Computed values

[HSE06] Sr4Fe4O11 (space group Cmmm): maximum site-projected spin moment = 4.129 Bohr magnetons; vs measured: ordered moment 3.55 μB (orthorhombic oxygen-vacancy-ordered perovskite, powder, for Fe, neutron diffraction)
[LDA] LiPtCu (space group Imma, orthorhombic) (remark: doubtful: it includes the strain energy of another functional's geometry): formation enthalpy = -0.28 eV per atom
[revTPSS] TaNbN2 (space group C2, monoclinic), uniaxial [100] strain of -2.4% (remark: doubtful): conduction-band effective mass = 0.47 mₑ
[HSE06@PBE] GeSi3O8 (space group C2, monoclinic), uniaxial [010] strain of -1.5%: computed band gap = 6.75 eV
[rev-vdW-DF2] KNaAl2Te4 (space group I422), +3% uniaxial strain along [001]: strain energy E_s = 5.376 meV atom⁻¹, uniaxial stress (tension positive) = 1.920 GPa
[PBEsol] TaCo2 (space group Fd-3m, cubic): net magnetic moment μ = 0.19 μB per atom
[PBEsol] ZrSnSSe3 (space group P3m1, trigonal): computed band gap = 0.51 eV
[PBEsol] MgSiSb2 (space group Pna2_1, orthorhombic) (remark: doubtful): ε(0) = 14.4
[MACE-MPA-0 (machine-learned potential)] NbIn7 (space group Im-3m, cubic): lowest zone-center optical phonon frequency (negative if imaginary) = -43.88 1/cm
[PBEsol] Pb3ZrSn2O9 (space group P4mm, tetragonal): formation enthalpy = -1.81 eV per atom
[LDA] Hf3TiO8 (space group Pmmm, orthorhombic): volumetric mass density = 8.565 g cm⁻³, mean nearest-neighbor separation = 2.006 Å
[HSEsol] Sn2ZrTiS8, sheet: electron affinity (EA) = 6.24 eV